Computed values

Q: What does PET-OMAD-S (machine-learned potential) give for ε-TaN (P6̄2m, No. 189)?
A: The cell volume per atom is 11 Å³/atom.
Experiment gives it a volume of 11.34 Å³/atom (diffraction).